DFT results

Pd4Ag5 in C2/m, (001) plane strained biaxially by +0.75% | DFT (r2SCAN) | volume: 16 Å3/atom
Ag3TeSe4 in C2/m | PET-OMAD-S (machine-learned potential) | volume: 21 Å3/atom
In5AlN4Sb2 in P3m1 | DFT (r2SCAN) | volume: 20 Å3/atom
TiCoCuIr in F-43m | revTPSS | volume: 13 Å3/atom
CaNiSi2 in P6_3/mmc, under uniaxial strain of -1% in the [0001] direction | PET-OMAD-S (machine-learned potential) | volume: 17 Å3/atom
La3TaS7 in Cmcm | DFT (PBEsol) | volume: 23 Å3/atom
MgLa2MoO6 in R-3 | DFT (r2SCAN) | volume: 13 Å3/atom
W in Cccm | PET-MAD-S 1.6 (machine-learned potential) | volume: 16 Å3/atom; vs measured: W (Im-3m): volume 15.85 Å³/atom (298 K, diffraction)
Cd3MgS2Te2 in Pmm2, (100) plane strained biaxially by +0.8% | DFT (r2SCAN) | volume: 30 Å3/atom
CuAgGa2Se4 in P1 | DFT (PBEsol) | volume: 23 Å3/atom
TiTaGe in P4/nmm | DFT (r2SCAN) | volume: 17 Å3/atom
Pb3Ge7 in I-4m2 | DFT (r2SCAN) | volume: 28 Å3/atom
Ni5Au in P4/mmm | vdW-DF-cx | volume: 12 Å3/atom
Cu2CdIn2Se5 in Cm | DFT (PBEsol) | volume: 25 Å3/atom
Ni2AgS4 in P2/m | DFT (r2SCAN) | volume: 17 Å3/atom
SrPbSSe in R3m | DFT (PBEsol) | volume: 28 Å3/atom
CH4P2Se in P21212, at 0.5 GPa | r2SCAN+D3(BJ) | volume: 15 Å3/atom
CoAuCuBi3 in P-3m1 | DFT (r2SCAN) | volume: 22 Å3/atom
CdGa4Bi4Se in R3m, under 4 GPa | MS-PBEl | volume: 29 Å3/atom
EuCu4Sn2 in I4/mcm | PET-OMat-S (machine-learned potential) | volume: 18 Å3/atom
Co7Au in Fm-3m | DFT-LDA | volume: 11 Å3/atom
Fe2Pd9Bi in I4/mmm, I4/mmm ordering, 56% unlike pairs | DFT (r2SCAN) | volume: 15 Å3/atom
Pd2Cu2Sn in C2/m, +1% biaxial strain in the (001) plane | PET-OMat-S (machine-learned potential) | volume: 15 Å3/atom
Pr2Zr2O5S2 in I4/mmm, at 10 GPa | PET-OMat-S+D3(BJ) (machine-learned potential) | volume: 16 Å3/atom